First-principles data

r²SCAN predicts that Ce$_2$FeRu$_3$ (R-3m) has a mean atomic volume of 18 Å³ per atom.
r²SCAN gives Ba2TiO4 (P21/c) a mean atomic volume of 18 Å³ per atom. Measurements on Ba2TiO4 (P21/c) find a volume of 17.65 Å³/atom (diffraction).
HSE predicts that BiCu3Se4 (Cm) has a mean atomic volume of 22 Å³ per atom.
r²SCAN predicts that Ba$_4$PdO$_6$ (R-3c) has a mean atomic volume of 17 Å³ per atom.
r²SCAN predicts that Ca$_2$BiO$_2$(AsO$_4$) (Cmc2$_1$) has a mean atomic volume of 15 Å³ per atom. When Ca2BiO2(AsO4) (Cmc21) is measured, the volume is 14.75 Å³/atom (diffraction).
r²SCAN gives orthorhombic Y2TiO5 (Pnma) a mean atomic volume of 13 Å³ per atom.
r²SCAN predicts that KTb$_2$CuTe$_4$ (Cmcm) has a mean atomic volume of 32 Å³ per atom.
r²SCAN gives AuAsO$_4$ (C2/c) a mean atomic volume of 15 Å³ per atom.
r²SCANh predicts that In$_2$BP$_3$O$_{12}$ (P6$_3$/m) has a mean atomic volume of 13 Å³ per atom. Experimentally, In2BP3O12 (P63/m) has a volume of 12.42 Å³/atom (293 K, diffraction).
r²SCAN predicts that Na$_2$SrSn$_4$ (C2/c) has a mean atomic volume of 30 Å³ per atom. In experiments on it, the volume is 30.15 Å³/atom (293 K, diffraction).
HSEsol predicts that InAlSe$_2$ (I4/mcm) has a mean atomic volume of 25 Å³ per atom.
HSEsol gives MgZn$_3$S$_4$ (P-43m) a mean atomic volume of 20 Å³ per atom.
HSE06+D3 gives Na2PdS2 (Cmc21) a mean atomic volume of 19 Å³ per atom.
r²SCAN+rVV10 gives Hg$_4$TeSe$_2$S (I-42m) a mean atomic volume of 29 Å³ per atom.
r²SCAN gives Sr$_2$Ag (C2/m) a mean atomic volume of 40 Å³ per atom.
HSE gives stannite Cu$_2$ZnGeSe$_4$ a mean atomic volume of 22 Å³ per atom. Experimentally, it has a volume of 21.73 Å³/atom (diffraction).